First-principles data

Formula & Space group & Case & Method & Remark & Result & experiment \\
\hline
Ga$_2$BP$_3$ & P3m1, No. 156 & - & DFT (LDA) & - & hole effective mass (harmonic mean over directions) 0.242 m₀; isotropic shear modulus μ (Hill approximation) 68.40 GPa; Young's modulus (Voigt–Reuss–Hill average) 168.9 GPa; C$_{11}$ 193.3 GPa; C$_{12}$ 57.25 GPa & - \\
LuCoPO & P4/nmm & -0.75% biaxial strain in the (001) plane & DFT-PBEsol & - & net spin moment 0.1 μB per atom & - \\
HfGaGe & Imma, No. 74 & - & DFT-r2SCAN & - & calculated bandgap energy 0.0 eV & - \\
ZnSiAsP & I212121 & - & DFT-HSE06 & - & calculated bandgap energy 1.8 eV & - \\
TaMo6 & R-3m & - & DFT-r2SCAN & without LO-TO splitting & highest-frequency Γ mode without LO–TO splitting 234 cm⁻¹ & - \\
SrCo2B2N & I4/mmm & at 5 GPa & mBEEF & - & N(E) within ~0.2 eV of E$_F$ 0.680 states/eV per atom & - \\
BaSr$_2$NiO$_4$ & C2/c, No. 15 & at a pressure of 5 GPa & MACE-MPA-0+D3(BJ) (machine-learned potential) & - & frequency of the lowest Γ-point optical mode (negative values denote imaginary frequencies) 58.82 cm⁻¹ & - \\
Cr$_6$O & P$\bar{3}$1m, No. 162 & - & DFT-r2SCAN & without LO-TO splitting & highest-frequency Γ mode without LO–TO splitting 575 cm⁻¹ & - \\
V$_2$WSi$_6$ & C222, No. 21 & - & DFT-r2SCAN & - & formation energy -0.4 eV/atom & - \\
TiPtAuAg & I$\bar{4}$m2, No. 119 & - & DFT-r2SCAN & - & formation energy -0.4 eV/atom & - \\
BaSr2Mg6N6 & P-31m & - & DFT-r2SCAN & - & κ$_l$,avg (300 K) 6.279 W/m-K; lattice thermal conductivity perpendicular to the c axis at room temperature 6.931 W/m-K; phonon thermal conductivity along the c-axis at room temperature 4.974 W/m-K; orientation-averaged phonon thermal conductivity at room temperature for isotopically pure material 6.354 W/m-K & - \\
Pb$_3$ZnSTe$_3$ & R3m, No. 160 & - & PET-MAD-S 1.6 (machine-learned potential) & - & formation energy -0.5 eV/atom & - \\
D03 Fe$_3$Ge & - & +2.4% strain applied along the [111] axis & DFT-r2SCAN & - & net spin moment 1.8 μB per atom & unstrained Fe3Ge (Fm-3m): saturation moment per atom 1.323 μB (saturation magnetisation) \\
In$_5$AlP$_4$Sb$_2$ & P3m1, No. 156 & +1.5% strain applied along the [1$\bar{1}$00] axis & DFT-r2SCAN & - & elastic strain energy 1.175 meV/atom; σ$_{uniaxial}$ (tensile > 0) 1.055 GPa & - \\
Zn4SSe3 & P3m1 & at 3 GPa & DFT-r2SCAN & - & frequency of the lowest Γ-point optical mode (negative values denote imaginary frequencies) 43.12 cm⁻¹ & - \\
AlB2-type MnB$_2$ & P6/mmm, No. 191 & - & MS2 & - & N(E) within ~0.4 eV of E$_F$ 0.180 states/eV per atom; largest single-site spin moment (m$_{max}$) 2.789 μB & ordered moment 2.6 μB (powder, for Mn, neutron diffraction) \\
CaPtSiGe$_2$ & I4mm, No. 107 & +2.4% (110) biaxial strain, out-of-plane dimension fixed & DFT-PBEsol & - & frequency of the lowest Γ-point optical mode (negative values denote imaginary frequencies) 93.41 cm⁻¹ & - \\
CsNdS$_2$ & R$\bar{3}$m, No. 166 & - & r2SCAN+SOC & - & net spin moment 0.7 μB per atom & - \\
Hf$_2$N & Pnnm, No. 58 & - & WC & - & V/N 15 A^3/atom & - \\
AlB$_3$N$_4$ & P$\bar{4}$m2, No. 115 & (001) biaxial strain, ε = +2.4% & GFN1-xTB (tight binding) & - & V/N 7 A^3/atom & - \\
RaCd$_2$Sb$_2$ & P$\bar{3}$m1, No. 164 & at a pressure of 2 GPa & HISS+SOC & - & calculated bandgap energy 0.6 eV & - \\
Sc$_4$In$_3$N$_7$ & R3m, No. 160 & - & DFT-HSE06 & - & calculated bandgap energy 1.9 eV & - \\
SrRhSb & P63/mmc & - & PET-OMAD-S (machine-learned potential) & - & isotropic shear modulus μ (Hill approximation) 20.96 GPa; Young's modulus (Voigt–Reuss–Hill average) 56.76 GPa; C$_{11}$ 135.8 GPa; C$_{12}$ 106.5 GPa; C$_{13}$ 36.32 GPa; C$_{33}$ 57.94 GPa & - \\
Y$_3$Sc$_3$PtSi$_2$ & P$\bar{6}$2m, No. 189 & - & DFT-r2SCAN & - & V/N 23 A^3/atom & - \\